Q: What does r2SCAN meta-GGA give for Na2Zn2O3 (P43212)?
A: The cell volume per atom is 12.7 Å³ per atom.
As measured, Na2Zn2O3 (P21/c) has a volume of 12.91 Å³/atom (diffraction).

Q: What does r2SCAN meta-GGA give for CoNb4S8 (#194)?
A: The ρ is 4.91 g/cc, the energy above the convex hull of competing phases is -5 meV per atom, the cohesive energy Ec is 5.37 eV atom⁻¹ and the density of states at the Fermi energy is 0.32 per eV per atom.

Task: estimate the HSE06 with spin-orbit coupling where it matters, at 300 K result for Ag2BeSnS4 (#121).
Answer: m*_DOS,h (HSE06) 1.75 mₑ

Task: estimate the r2SCAN meta-GGA result for a native Si interstitial (Si_i) in Zr4SiC3 (#194).
Answer: ΔV on adding one Si atom 6.6 Å3 and net cell magnetic moment change ΔM for one added Si atom 0.00 Bohr magnetons

Q: What does derived from a search for surface states (r²SCAN+rVV10) give for Hg3TeS2 (#5)?
A: The bulk bandgap retention at the surface with a semilocal functional is 100 %.

Task: estimate the r²SCAN+rVV10 result for K2PdAs2 (#63).
Answer: cell volume per atom 27.4 Å³ per atom

Q: What does r2SCAN meta-GGA give for BaZrTe3 (#62)?
A: The ρ is 5.91 g/cc, the energy above the convex hull of competing phases is 11 meV per atom and the cohesive energy Ec is 4.38 eV atom⁻¹.

Task: estimate the r²SCAN+rVV10 result for Lu3BiSe2 (#164).
Answer: cell volume per atom 24.1 Å³ per atom

Task: estimate the HSE06 hybrid DFT result for Sr3Al2O6 (R-3m).
Answer: calculated band gap 4.94 eV
Experiment gives Sr3Al2O6 (Pa-3) a band gap of 6.3 eV.

Q: What does r²SCAN+rVV10 give for ordered Mg0.25Cd0.75Te (#115)?
A: The mean specific surface energy of the Wulff polyhedron is 0.40 J/m², the area fraction of the dominant facet family in the Wulff shape is 62 %, the Wulff shape flatness is 1.04, the elongation of the equilibrium morphology is 1, the sphericity (Wulff construction) is 0.91 and the energy of formation of a 5 nm nanocrystal is -0.531 eV atom⁻¹.

Q: What does r²SCAN+U give for Cu3ZnV4O14 (P1)?
A: The bulk modulus B0 is 73 GPa.

Task: estimate the G0W0 with the Bethe-Salpeter equation (from r²SCAN) result for Ag3InF6 (#14).
Answer: calculated optical bandgap at the G0W0/BSE level 2.97 eV, lowest direct exciton energy (G0W0+BSE) 2.97 eV and calculated Eb of the optical-gap exciton 0.71 eV